orthorhombic Cd$_{2}$ZnS$_{2}$Se in Imm2 by PBE => volume 25 Å³ per atom
tetragonal Sr$_{2}$ZrRuO$_{6}$ in P4/mcc by LDA => density 6.149 g/cm³, mean distance to the nearest neighbour 2.098 Å, lattice constant a 5.604 Å, lattice constant c 7.971 Å
hexagonal MoP (molybdenum phosphide) in P6$_{3}$/mmc by LDA (VWN) (remark: doubtful) => density of states at the Fermi level 0.461 states/eV per atom
orthorhombic Sr$_{2}$InNbS$_{6}$ in Pmm2 by PBEsol => volume 25 Å³ per atom
cubic AgAl$_{5}$S$_{8}$ in F-43m, pressure: 3 GPa by HSE06 => theoretical band gap 2.4 eV
rhombohedral InTaO$_{2}$ in R-3m, pressure: 5 GPa by PBEsol => change in volume -10.47 %
tetragonal WVN$_{2}$ in P4/mmm by AM05 (remark: doubtful: it includes the strain energy of another functional's geometry) => formation energy -0.7 eV per atom
rhombohedral CuZnSe$_{2}$ in R3m, +1% equibiaxial strain in (0001) by PET-OMat-S (machine-learned potential) => energy relative to the unstrained cell 1.391 meV/atom, mean in-plane stress, positive in tension 0.999 GPa
cubic caesium germanium iodide in Pm-3m by r2SCAN => theoretical smallest direct gap 0.572 eV; vs experimental value: CsGeI3 (R3m): band gap = 1.6 eV
tetragonal LaMn$_{2}$Si$_{2}$ in I4/mmm, +3% equibiaxial strain in (001) by PBEsol => volume 17 Å³ per atom; vs experimental value: unstrained LaMn2Si2 (I4/mmm): volume = 18.03 Å³/atom (diffraction)
orthorhombic WS$_{3}$ (tungsten trisulphide) in Imma, +2% equibiaxial strain in (010) by GFN1-xTB (tight binding) => volume 20 Å³ per atom
cuprite-type argentous oxide by LDA => volume 17 Å³ per atom; vs experimental value: volume = 17.98 Å³/atom (diffraction)
ZrCrCo2 in P63mc by PBE => lattice constant a 4.832 Å, lattice constant c 16.20 Å
Mn3GaN in Pm-3m by PET-OMat-S (machine-learned potential) => bulk modulus 152 GPa
MoSi2-type Au$_{2}$Al, pressure: 16 GPa by PBE+D3(BJ)-ATM => volume 15 Å³ per atom
AuAgZn2 in Fm-3m by PBE+D3 (remark: without LO-TO splitting) => highest zone-center phonon 135 cm⁻¹